Simulation summary

When Bi2Sn2O7 (bismuth pyrostannate) (Fd-3m) (on the lattice of Bi2Ru2O7) is calculated with DFT (LDA), the calculated energy gap is 2.60 eV. Experiment gives unstrained Bi2Sn2O7 (phase not stated) an optical gap of 2.79 eV (powder, direct-transition Tauc plot, UV-vis diffuse reflectance). We ran DFT-r2SCAN on As4MnOs2O14 (P-1) and found that its net spin moment is 0.14 μB/atom. We ran rev-vdW-DF2 on Pb2OSe (P-4m2) and found that its V/N is 23.9 Å3/atom. We ran DFT-PBEsol on PtCo3Si4 (Amm2) and found that its d_max from Co to its first coordination shell is 2.930 angstrom. We ran HSE06@PBE on GaPO4 (gallium orthophosphate) (I-4) and found that its calculated energy gap is 6.75 eV. In experiments on GaPO4 (P3121), the band gap is 7.1 eV. We ran SCAN on Li2SrTaNbO7 (Cmmm) (remark: doubtful: it includes the strain energy of another functional's geometry) and found that its formation energy from the elements is -3.05 eV per atom. We ran DFT-PBEsol on SnSi2 (I4/mmm) (-1.5% biaxial strain in the (110) plane) and found that its lattice strain Δd/d_0 of the (110) planes is 0.327 %. We ran DFT-PBEsol on wurtzite AlP (P63mc) (at 3 GPa) and found that its low-frequency dielectric constant is 10.5. Experiment gives AlP (zincblende, F-43m) at ambient pressure a static permittivity of 9.8. We ran SevenNet-0 (machine-learned potential) on HfTiO4 (hafnium titanate) (P-42_1m) (-1.2% biaxial strain in the (001) plane) and found that its strain energy per atom is 3.338 meV per atom and its average in-plane stress (tensile positive) is -3.858 GPa. We ran DFT-PBEsol on 21R-SiC (R3m) (+0.75% uniaxial strain along [0001]) and found that its a is 3.079 angstrom, its c is 53.29 angstrom, its mass density is 3.196 g/cm3, its mean nearest-neighbour distance is 1.888 angstrom, its minimum first-shell distance around C is 1.887 angstrom and its d_max from C to its first coordination shell is 1.905 angstrom. When unstrained SiC (21R, R3m) is measured, a = 3.079, c = 52.89 Å. When unstrained SiC (2H wurtzite, P63mc) is measured, the density is 3.2 g/cm³ (single crystal, X-ray density, X-ray diffraction). We ran MACE-MPA-0 (machine-learned potential) on FePtB (Cm) and found that its wavenumber of the lowest-lying optical phonon at the Brillouin zone centre (negative if imaginary) is 59.96 cm-1. When AlCu (R-3m) is calculated with DFT-r2SCAN, the density of states N(E) averaged over approximately E_F ± 0.2 eV is 0.309 states/eV per atom and the Fermi-surface average of v_F is 9.379 10⁵ m/s. We ran revPBE on BaSrTi2O6 (P4/mmm) (-1.2% biaxial strain in the (100) plane) and found that its strain energy per atom is 3.721 meV per atom and its average in-plane stress (tensile positive) is -4.004 GPa. When Sn2Si (P3m1) is calculated with GFN1-xTB (tight binding), the VRH shear modulus G is 18.49 GPa, the Hill-averaged Young's modulus is 50.30 GPa, the second-order elastic constant C11 is 88.32 GPa, the second-order elastic constant C12 is 53.93 GPa, the second-order elastic constant C13 is 40.73 GPa and the second-order elastic constant C33 is 93.01 GPa. When TlGaSeTe (Fmmm) is calculated with DFT-PBE, the a is 6.752 angstrom, the cell length b is 11.86 angstrom, the c is 12.09 angstrom, the mass density is 6.596 g/cm3 and the mean nearest-neighbour distance is 2.750 angstrom. When W4N3 (I4/mmm) is calculated with MACE-MPA-0 (machine-learned potential) (remark: without LO-TO splitting), the highest phonon wavenumber at q = 0 (without LO–TO splitting) is 561 cm-1. When Mg3SSeTe (P3m1) is calculated with PW91, the V/N is 28.4 Å3/atom. We ran DFT-PBE on Cd5S4Se (Immm) (on the lattice of Sn5S4Se) and found that its mean nearest-neighbour distance is 2.850 angstrom and its mean distance between the cadmium site and the 6 closest atoms is 2.946 angstrom. When LiFeAs (lithium iron arsenide) (P4/nmm) (spins alternating (100) planes) is calculated with DFT-PBE, the net spin moment is 0.00 μB/atom. We ran DFT (LDA) on Mg3CuO4 (Pm-3m) and found that its B_0 is 181 GPa. We ran PBE0@PBE on K2O (potassium monoxide) (Fm-3m) and found that its calculated smallest direct gap is 4.986 eV. When beta-Bi2Pd (-1.2% uniaxial strain along [110]) is calculated with PBE+D3(BJ), the wavenumber of the lowest-lying optical phonon at the Brillouin zone centre (negative if imaginary) is 41.24 cm-1. We ran AM05 on LaTiSi (I41md) and found that its density of states N(E) averaged over approximately E_F ± 0.2 eV is 1.484 states/eV per atom. When NiFe (P4mm) (started as P4mm) is calculated with DFT-PBEsol, the calculated energy gap is 0.00 eV. When δ-hafnium mononitride is calculated with PET-OMat-S (machine-learned potential), the V/N is 11.6 Å3/atom. Measurements on it find a volume of 11.53 Å³/atom (diffraction). We ran DFT-PBE on Cd4S3Se (C2/m) and found that its density of states N(E) averaged over approximately E_F ± 0.2 eV is 0.060 states/eV per atom. We ran GFN1-xTB (tight binding) on Ga3AlP3Sb (P3m1) and found that its V/N is 23.4 Å3/atom. We ran PET-OMAD-S (machine-learned potential) on In2GaAl2P5 (Cm) and found that its VRH shear modulus G is 36.53 GPa and its Hill-averaged Young's modulus is 94.18 GPa. We ran PW91 on RuNi (P4/mmm) and found that its density of states N(E) averaged over approximately E_F ± 0.2 eV is 1.366 states/eV per atom and its Fermi-surface average of v_F is 3.773 10⁵ m/s. We ran GFN1-xTB (tight binding) on SnSi5C6 (P3m1) (-3% uniaxial strain along [1-100], other dimensions held) and found that its m_h* (harmonic average over directions) is 1.139 m0, its strain energy per atom is 13.47 meV per atom and its σ (uniaxial, tension positive) is -12.67 GPa. We ran DFT-PBEsol on CdZn4O5 (R3m) and found that its V/N is 12.6 Å3/atom. We ran DFT-PBE on Bi3SbPO4Cl (Cm) (+2.4% biaxial strain in the (001) plane, other dimensions held) and found that its mean nearest-neighbour distance is 2.346 angstrom, its minimum first-shell distance around Bi is 2.149 angstrom and its d_max from Bi to its first coordination shell is 2.377 angstrom.